Simulation summary

Q: What does r2SCAN+U give for K₂NiO₂ in Pa3̄?
A: The bulk modulus B is 19 GPa.

Task: estimate the DFT-r2SCAN result for N₅Sc₄Zr in I4/m.
Answer: cell volume per atom 11 A^3/atom

Task: estimate the DFT-r2SCAN result for Y₃Sc₂Al₃O₁₂ garnet (temperature: 300).
Answer: maximum directional lattice thermal conductivity at room temperature from the Boltzmann transport equation with r2SCAN 5.99 W/m-K, four-phonon scattering fraction for heat-carrying modes at room temperature from the Boltzmann transport equation with r2SCAN 3.7 %, Λ at κ_cum/κL = 0.5 (r2SCAN phonon BTE, 300 K) 85.5 nm, aa component of the lattice thermal conductivity tensor at room temperature (BTE with r2SCAN force constants) 5.99 W/m-K, phonon thermal conductivity along b at room temperature from r²SCAN Boltzmann transport calculations 5.99 W/m-K and κL along c at room temperature (r2SCAN-BTE) 5.99 W/m-K
Experiment gives it a thermal conductivity of 8.5 W/(m K) (garnet, 298 K, undoped).

Task: estimate the r2SCAN+rVV10, for the best-conducting or the mean polarisation result for rock-salt tin arsenide in Fm3̄m (remark: above a zero of ε1 at 1.33 eV that is too damped to count).
Answer: first plasmon energy Ep (best-conducting or mean polarisation) 16.16 eV

Q: What does DFT-r2SCAN give for a (331) slab of CmO₂ in Fm3̄m?
A: The WF is 5.1 eV.

Task: estimate the r2SCAN+rVV10 result for a (001) slab of Ca₂Cl₂O₂ in C2/m.
Answer: specific surface energy 0.1 J m⁻²

Q: What does DFT-HSE06 give for AsCdGePSn in P1?
A: The cell volume per atom is 24 A^3/atom.

Task: estimate the DFT-r2SCAN result for HLaTe in P6̄m2.
Answer: enthalpy of formation -1.5 eV per atom

Task: estimate the DFT-PBEsol result for TaWCr in Imma.
Answer: bulk modulus B 266 GPa

Task: estimate the DFT-PBEsol result for Ni₃PdZn₄ in I4/mmm.
Answer: bulk resistivity at room temperature 4 μΩ cm

Task: estimate the DFT-r2SCAN result for a (211) slab of VW in Pm3̄m.
Answer: WF 4.1 eV

Q: What does Boltzmann equation in the hybrid HSE06 give for Cu₅O₈Zn in I4̄m2 (remark: without scattering by spins)?
A: The κL,max/κL,min at room temperature (HSE06, BTE) is 1.31, the lowest principal lattice thermal conductivity (LTC) at room temperature from an HSE06 phonon BTE calculation is 9.01 W/m-K and the κl,avg (HSE06, T = 300 K) is 10.87 W/m-K.

Task: estimate the DFT-r2SCAN result for a (101̄0) slab of CSiTi₂ MAX phase.
Answer: specific surface energy 1.9 J m⁻²

Q: What does r2SCAN+U give for the (11-20) surface of NiPtO3 in R3c?
A: The specific surface energy is 1.9 J m⁻².

Task: estimate the DFT-r2SCAN result for CaAgTeF in P4/nmm.
Answer: cell volume per atom 21 A^3/atom

Task: estimate the r2SCAN+rVV10 result for a (0001) slab of Bi₅RbTi₃ in P6/mmm.
Answer: WF 2.7 eV

Q: What does DFT-HSE06 give for CdInPS in Pmn2₁?
A: The enthalpy of formation is -0.5 eV per atom.

Task: estimate the optB86b-vdW result for Bi₂ILaTe₄ in P3m1.
Answer: cell volume per atom 37 A^3/atom

Task: estimate the DFT-r2SCAN result for a (101̄3) slab of Ca₂Mo₃O₈ in P6₃mc (remark: may be polar).
Answer: specific surface energy 1.6 J m⁻²

Q: What does a learned potential, on a structure that the potential relaxed and DFT didn't give for BeLiP in P6₃mc?
A: The V_MLIP (MLIP-relaxed geometry, not DFT-relaxed) is 11.86 A^3/atom, the formation energy from a machine-learning potential on its own relaxed structure without DFT relaxation is -0.646 eV per atom and the machine-learned force field energy above the hull of competing phases (MLFF-optimised geometry, not optimised by DFT) is 40 meV per atom.
Measurements on BeLiP (P4/nmm) find a volume of 13.15 Å³/atom (diffraction).

Q: What does DFT-r2SCAN give for stalderite (As₂CuS₆TlZn₂)?
A: The volumetric mass density is 4.67 g/cm3, the E_hull (compound itself excluded from the hull) is 28 meV per atom and the cohesive energy is 3.20 eV per atom.

Q: What does a learned potential, at 300 K with vibrations, on a structure that the potential relaxed and DFT didn't give for Cs₂F₆HgPd in Fm3̄m?
A: The mean atomic volume at room temperature from a machine-learned force field with lattice vibrations is 17.73 A^3/atom.

Q: What does DFT-PBEsol give for Au₄Be₃ in Im3̄m?
A: The enthalpy of formation is -0.2 eV per atom.

Task: estimate the DFT-r2SCAN result for a (100) slab of LiN₂V in I4̄2d.
Answer: ionization potential 3.9 eV

Q: What does DFT-r2SCAN give for NbSbSi in P4/nmm?
A: The middle principal plasma frequency normalised by the highest is 1, the flat-surface solar absorptance is 52 %, the luminous transmittance in daylight (10 nm film) is 20 %, the −Re(ε)/Im(ε) at a wavelength of 532 nm is 0.00, the optical reflectance for 532 nm light is 50 % and the polarization contrast in reflectance at 532 nm is 8 points.

Q: What does DFT-r2SCAN give for Mn3Bi2Sb in P63/mmc?
A: The volumetric mass density is 8.31 g/cm3, the E_hull (compound itself excluded from the hull) is 4 meV per atom, the cohesive energy is 2.90 eV per atom and the density of states at the Fermi level is 0.39 per eV per atom.

Q: What does Boltzmann equation in r2SCAN give for double perovskite strontium aluminum tantalate (temperature: 300)?
A: The isotropic average of the lattice thermal conductivity tensor at room temperature (Boltzmann transport, r2SCAN meta-GGA) is 9.20 W/m-K, the lowest directional κL at room temperature (r2SCAN, phonon BTE) is 9.20 W/m-K, the κL anisotropy (max/min) at room temperature from the r²SCAN phonon BTE is 1.00, the r2SCAN BTE mode-averaged phonon linewidth normalized by frequency at room temperature is 1.85 % and the r2SCAN BTE coherent share of κ_lat at room temperature is 7.86 %.

Q: What does r2SCAN+rVV10 give for Rb2ErGaF6 in Fm-3m?
A: The volumetric mass density is 4.55 g/cm3 and the E_hull (compound itself excluded from the hull) is 207 meV per atom.

Q: What does Boltzmann transport at a constant relaxation time (r2SCAN's bands fitted to HSE06's, without spin-orbit coupling) give for GaP (gallium phosphide) in P4₂/mnm (temperature: 300, bands: hse06, doping: 19)?
A: The thermopower at room temperature for 10¹⁹ cm⁻³ hole doping within the constant scattering time approximation is 308 uV/K, the hole conductivity effective mass at room temperature and a carrier concentration of 10¹⁹ cm⁻³ is 0.57 m_0, the complexity factor at room temperature under 10¹⁹ cm⁻³ hole doping is 2.6, the p-type power factor maximised over carrier concentration at room temperature for a 10 fs scattering time is 7.8 μW/(cm K²), the maximum p-type power factor along the best axis at room temperature (τ = 10 fs) is 9.0 μW/(cm K²) and the ratio of the maximum p-type power factor along the best axis to the worst-axis power factor at the same carrier concentration and 300 K is 1.6.

Q: What does DFT-r2SCAN give for beryl (Be₃Al₂Si₆O₁₈)?
A: The modulus of elasticity in shear is 79 GPa and the elastic modulus (E) is 208 GPa.
In the lab, it shows a shear modulus of 79.2 GPa (beryl, 298 K, Voigt-Reuss-Hill average).

Task: estimate the DFT-PBEsol result for AuPd₂Ra₂ in Cmce.
Answer: magnetic moment per atom 0.0 μB/atom

Task: estimate the DFT-r2SCAN result for Na2CaTi3W3FeCo5As9 in Cm.
Answer: magnetic moment per atom 0.0 μB/atom